First-principles data

Cu3Au [P6_3/mmc] by DFT (r2SCAN) → volume 13 Å³/atom; vs experimental value: Cu3Au (Pm-3m): volume = 13.08 Å³/atom (diffraction)
PaSbH2 [R-3m] by DFT (r2SCAN) → hole mass (in the ab plane) 1.5 m_e, hole mass (along c) 1.5 m_e
La6Os2PtBr3 [C2/m] by r2SCAN+rVV10 → states at Fermi level with spin-orbit coupling 0.39 per eV per atom
Co15O28 [P-1] by r2SCAN+U shifted to the HSE06 gap → refractive index at long wavelengths 2.79, electronic permittivity 7.77, refractive index at 589 nm 3.41, birefringence at long wavelengths 0.704, birefringence at 589 nm 1.289, onset of direct absorption at 1 per μm 2.08 eV
CsHf2Br9 [P2/c] by r2SCAN+rVV10 → shear modulus 8.1 GPa, Young's modulus 20.3 GPa, Poisson ratio 0.25, density 5.06 g/cm³, hydrostatic bulk modulus 13.2 GPa, universal anisotropy index 0.34
BaVF5 [C2/c] by r2SCAN+U → net moment 0.0 μB/atom
W3MoSe4S4 [P-6m2] by r2SCAN+rVV10 shifted to the HSE06 gap → theoretical onset above band gap 0.78 eV, onset of direct absorption at 10 per μm 2.24 eV, direct absorption at 589 nm 7.9 per μm, efficiency of an ideal solar cell 0.5 μm thick by direct absorption 13.6 %
Tl6PbBr8 [R-3] by r2SCAN+rVV10 → electron mass (in the ab plane) 1.0 m_e, electron mass (along c) 0.72 m_e
Cu2GeSe3 [Cmc2_1] by hybrid DFT (HSE06) → theoretical least direct gap 0.77 eV, theoretical band gap with spin-orbit coupling 0.70 eV, theoretical least direct gap with spin-orbit coupling 0.70 eV; vs experimental value: Cu2GeSe3 (Imm2): band gap = 0.78 eV, band gap = 0.78 eV (direct)
C5H6ClCrNO3 [Cc] by hybrid DFT (HSE06) → theoretical least direct gap 4.22 eV, theoretical band gap with spin-orbit coupling 4.22 eV
K4Mn3SnCl12 [Im-3m] by r2SCAN+U+rVV10 → net moment 0.0 μB/atom
C5H10N3O4P [P-1] by r2SCAN+rVV10 → energy above hull 126 meV/atom, cohesive energy 4.63 eV/atom, density 1.69 g/cm³
Sr2Pt5B4 [C2/m] by DFT (r2SCAN) → resistivity times mean free path along worst axis 55.1 ×10⁻¹⁶ Ω m²
RbBe2InF8 [C2/m] by hybrid DFT (HSE06) → theoretical band gap 7.5 eV
face-centered cubic Rh by DFT (r2SCAN) → shear modulus 162 GPa, Young's modulus 409 GPa, Poisson ratio 0.26, density 12.5 g/cm³, hydrostatic bulk modulus 284 GPa, universal anisotropy index 0.27; vs experimental value: shear modulus = 154.2 GPa, Young's modulus = 379 GPa (fcc, 293 K), Poisson's ratio = 0.26 (fcc, 298 K, annealed), density = 12.41 g/cm³ (at STP), bulk modulus = 270.4 GPa (298 K, isothermal)
LaAgZn3 [Cmcm] by DFT (r2SCAN) → unscreened plasma energy of free electrons 4.02 eV, least unscreened plasma energy over polarisations 3.39 eV, lowest plasmon 11.68 eV, plasmonic quality −ε1/ε2 at 633 nm 0.43, sunlight absorbed by an opaque piece 34 %, daylight through a 10 nm film 30 %
MgCd2F6 [P4_2/mnm] by DFT (r2SCAN) → energy above hull 42 meV/atom, cohesive energy 3.91 eV/atom, density 4.90 g/cm³
LaScZn2 [P4/mmm] by DFT (r2SCAN) → wavelength (dip in reflectance) 660 nm, reflectance (dip in reflectance) 54 %
NbVW [Cmme] by DFT (r2SCAN) → unscreened plasma energy of free electrons 6.54 eV, least unscreened plasma energy over polarisations 5.48 eV, lowest plasmon 23.04 eV, plasmonic quality −ε1/ε2 at 633 nm 0.18, sunlight absorbed by an opaque piece 33 %, daylight through a 10 nm film 18 %
ScZrSeS [R3m] by DFT (r2SCAN) → field gradient Vzz (Sc) -0.90 ×10²¹ V/m², field gradient's asymmetry (Sc) 0.00, quadrupole coupling size (Sc) 4.78 MHz, highest NQR line (Sc) 1.02 MHz, field gradient Vzz (Zr) 1.18 ×10²¹ V/m², field gradient's asymmetry (Zr) 0.00
Ti6Rh5Pt [Immm] by DFT (r2SCAN) → states at the Fermi level per eV per atom of its element (Ti 3d) 1.21, states at the Fermi level per eV per atom of its element (Rh 4d) 0.40, states at the Fermi level per eV per atom of its element (Pt 5d) 0.27
Ba3AuP [P21/m] by r2SCAN+rVV10 → mean interband ε2 from 800 to 2500 nm 11
Li2ScTiO4 [Imm2] by hybrid DFT (HSE06) → theoretical least direct gap 1.88 eV
In2Po3 [Imm2] by r2SCAN+rVV10 → absorption of a small sphere in water (400 to 700 nm) 9.8 μm²/μm³, absorption of a small sphere in water (700 to 1350 nm) 2.6 μm²/μm³